{"compound": "GaB₄As₃Sb₂", "space_group": "R3m", "method": "HSE", "computed bandgap energy [eV]": 0.00}
{"compound": "CaCd₂ZnSe₄", "space_group": "R3m", "system": "at 1 GPa", "method": "r²SCAN", "lowest ω_opt(Γ) (< 0 if imaginary) [1/cm]": 12.98}
{"compound": "SrHg2Ge2", "space_group": "I4/mmm", "method": "GGA-PBEsol", "density of states within about 0.2 eV of the Fermi energy [states/eV per atom]": 0.368}
{"compound": "wurtzite BeS", "system": "+1.5% (11-20) biaxial strain, out-of-plane dimension fixed", "method": "r²SCAN", "avg. NN distance rNN [Å]": 2.124, "shortest Be nearest-neighbour distance [Å]": 2.124, "longest center-to-vertex distance in the Be coordination polyhedron [Å]": 2.149}
{"compound": "gamma-TaNO", "system": "ε_[001] = -3%, uniaxial", "method": "r²SCAN", "remark": "without LO-TO splitting", "ω_max(Γ) [1/cm]": 972, "measured": "unstrained TaNO (P21/c): highest zone-centre phonon = 835 cm⁻¹ (powder, Raman at ambient conditions)"}
{"compound": "ordered Sc₀.₈₇₅Al₀.₁₂₅N", "space_group": "P4/mmm", "method": "GGA-PBEsol", "compression modulus [GPa]": 214}
{"compound": "Mg₂ZnO₃", "space_group": "P4/nmm", "system": "ε_[100] = -1.5%, uniaxial", "method": "GGA-PBEsol", "computed smallest direct gap [eV]": 3.122}
{"compound": "CaAl₂Sb₂", "space_group": "R-3m", "method": "r²SCAN", "computed smallest direct gap [eV]": 1.089}
{"compound": "In2Al3GaAs4P2", "space_group": "Cm", "system": "at 1 GPa", "method": "GW (G0W0 from r²SCAN)", "computed bandgap energy [eV]": 1.51}
{"compound": "CsCuCl2", "space_group": "R-3m", "method": "r²SCAN", "remark": "doubtful: two programs disagree under PBEsol", "volume [A^3/atom]": 46.5}
{"compound": "NaCdIrH₆", "space_group": "F-43m", "method": "GGA-PBEsol", "elastic stiffness constant C44 [GPa]": 29.96, "ν (Hill average)": 0.296, "polycrystalline longitudinal sound velocity [km/s]": 3.852, "polycrystalline shear wave velocity [km/s]": 2.072, "Debye temperature from elastic wave velocities [K]": 329.4}
{"compound": "WTiS₂Se₂", "space_group": "P-6m2", "system": "lattice parameters set to WNbS₂Se₂ values", "method": "GFN1-xTB (tight binding)", "remark": "without LO-TO splitting", "ω_max(Γ) [1/cm]": 443}